Computed values

trigonal Al3PAsSb (P3m1), at 8 GPa by HSE06@PBE => computed Eg (direct) 1.526 eV
CdHgZn2S4 (Cm), -2% biaxial strain in the (100) plane by AM05 => computed E_gap 0.98 eV
tetragonal barium zirconium tin oxide Ba2ZrSnO6 (P4/mmm) by DFT (PBEsol) => heat of formation -2.85 eV per atom
epsilon-TaN (P-62m), +2% biaxial strain in the (0001) plane by DFT (PBEsol) (remark: doubtful: the k-mesh, or the interpolation on it, may be too coarse) => DOS within ~0.2 eV of EF 0.099 states/eV per atom
monoclinic GaMnSe2Cl (P2/m) by MACE-MPA-0 (machine-learned potential) (remark: not the ground state) => lowest zone-center optical phonon frequency (negative if imaginary) -65.18 1/cm
SiO2 (Imma), +0.8% biaxial strain in the (100) plane by CHGNet 0.3.0 (machine-learned potential) (remark: without LO-TO splitting) => highest phonon wavenumber at q = 0 (without LO–TO splitting) 1191 1/cm; vs measured: unstrained SiO2 (rutile (stishovite), P42/mnm): highest zone-centre phonon 967 cm⁻¹ (Raman scattering)
Sr2TiN2Br2 (I4/mmm) by DFT (PBEsol) => calculated density 4.984 g cm⁻³, nearest-neighbor distance averaged over all atoms 2.428 angstrom, a-axis length 4.106 angstrom, lattice constant c 16.24 angstrom, mean distance between the Br site and its first-shell neighbors 2.813 angstrom
MnPdPtNi (Pmmm) by DFT-LDA (remark: doubtful: it includes the strain energy of another functional's geometry) => heat of formation -0.07 eV per atom
tetragonal potassium titanium fluoride K3TiF7 (P4/mbm) by PET-MAD-S 1.6 (machine-learned potential) => C44 25.42 GPa, Poisson's ratio (Voigt–Reuss–Hill average) 0.324
tetragonal gold thallium selenide AuTlSe2 (I-4m2), -1% biaxial strain in the (001) plane by r2SCAN meta-GGA => a-axis length 3.739 angstrom, lattice constant c 14.71 angstrom, calculated density 9.036 g cm⁻³, nearest-neighbor distance averaged over all atoms 2.716 angstrom, shortest Se–X distance (X in the first shell) 2.519 angstrom, longest Se–X distance (X = first-shell neighbor) 2.519 angstrom
trigonal CdSiCS (P3m1), -1.5% uniaxial strain along [0001], other dimensions held by SevenNet-0 (machine-learned potential) (remark: without LO-TO splitting) => highest phonon wavenumber at q = 0 (without LO–TO splitting) 678 1/cm
Zn3Sn5O8 (P4mm) by PBE+D3(BJ) => a-axis length 3.894 angstrom, lattice constant c 17.90 angstrom, calculated density 5.616 g cm⁻³, nearest-neighbor distance averaged over all atoms 2.145 angstrom
tetragonal RuNb by RPBE => DOS within ~0.2 eV of EF 1.236 states/eV per atom, mean carrier speed at the Fermi energy 4.277 10⁵ m/s
monoclinic ordered Rb0.5K0.5LaTe2 (C2/m) by HSEsol => computed E_gap 2.26 eV
monoclinic yttrium scandium gallium oxide YScGa2O6 (P2_1/c), -3% biaxial strain in the (001) plane by SevenNet-0 (machine-learned potential) => ΔE vs. the undeformed cell 15.78 meV per atom, average of the two in-plane principal stresses (tension taken as positive) -6.716 GPa
rhombohedral Sb2FeGaO6 (R3), -2% biaxial strain in the (0001) plane by DFT (PBEsol) => magnetization M 0.50 Bohr magnetons per atom